DFT results

When unstrained CsBr (Pm-3m) is measured, the highest zone-centre phonon is 76.39 cm⁻¹ (measured phonon dispersion). PBE+D4 gives NaCl-type CsBr ((001) biaxial strain, ε∥ = -4.5%, ε⊥ = 0) (remark: without LO-TO splitting) a maximum zone-center phonon frequency (no LO-TO splitting) of 99 cm⁻¹.
DFT (r2SCAN) predicts that calcite-type GaBO3 (space group No. 167) (under biaxial strain of -2.4% in the (0001) plane) has a theoretical minimum vertical band gap of 5.343 eV.
PET-MAD-S 1.6 (machine-learned potential) gives Cu2AgNi (space group No. 11) ((010) biaxial strain, ε∥ = -3%, ε⊥ = 0) a ΔE vs. the undeformed cell of 26.20 meV atom⁻¹ and an avg. in-plane stress (+ = tension) of -11.81 GPa.
DFT (PBEsol) predicts that GaAlO3 (space group R32) (+0.5% biaxial strain in the (0001) plane) has a lattice parameter a of 4.918 Å, a unit cell dimension c of 13.19 Å, a ρ_calc of 5.218 g cm⁻³, a nearest-neighbor distance averaged over all atoms of 1.902 Å, a shortest Al–neighbor distance in the first coordination shell of 1.879 Å and a maximum distance from Al to its first-shell neighbors of 1.986 Å.
DFT (PBEsol) gives GaMgTe2I (space group No. 10) (lattice parameters set to MgInTe2I values) a theoretical bandgap energy of 0.0 eV.
PET-OMat-S (machine-learned potential) gives MgCaH4 (space group No. 11) (under biaxial strain of -2.25% in the (010) plane) a ΔE vs. the undeformed cell of 2.757 meV atom⁻¹ and an avg. in-plane stress (+ = tension) of -1.879 GPa.
PBE+D3(BJ) predicts that BiSbSTe2 (space group R3m) (+1% biaxial strain in the (0001) plane) has a theoretical minimum vertical band gap of 0.454 eV.
DFT (PBEsol) gives C15 Ir2Y (under biaxial strain of +1% in the (001) plane) an average DOS within approximately ±0.2 eV of the Fermi level of 0.604 states/eV per atom, a ΔE vs. the undeformed cell of 3.189 meV atom⁻¹ and an avg. in-plane stress (+ = tension) of 2.902 GPa.
rVV10 gives ordered SnS0.5Se0.5 (space group No. 31) (at a pressure of 1.5 GPa) a theoretical minimum vertical band gap of 0.808 eV.
In the lab, unstrained TiO2 (anatase, I41/amd) shows a band gap of 3.2 eV (bulk value). hybrid DFT (HSE06) gives TiO2 (space group No. 137) (lattice parameters set to HfO2 values) a theoretical bandgap energy of 3.2 eV.
PBE+D3(BJ) gives ordered WTaS1.5Se2.5 (space group No. 156) (lattice parameters set to W2Ti2S3Se5 values) an average DOS within approximately ±0.4 eV of the Fermi level of 0.347 states/eV per atom.
PET-MAD-S 1.6 (machine-learned potential) gives Ag2CuAl (space group I-4m2) a B0 of 104 GPa.